Compound, Space group, Case, Functional, Cell volume per atom [Å3/atom], experiment
rock-salt mercuric oxide, -, initial structure: rock salt, DFT-LDA, 13.8, HgO (Imm2): volume 16.13 Å³/atom (diffraction)
MoSTe, Imma, -, DFT (PBEsol), 19.7, -
TaWMoN3, R3, -, MACE-MPA-0 (machine-learned potential), 10.3, -
Pd3NiCu2, P4/mmm, -, DFT (PBEsol), 12.9, -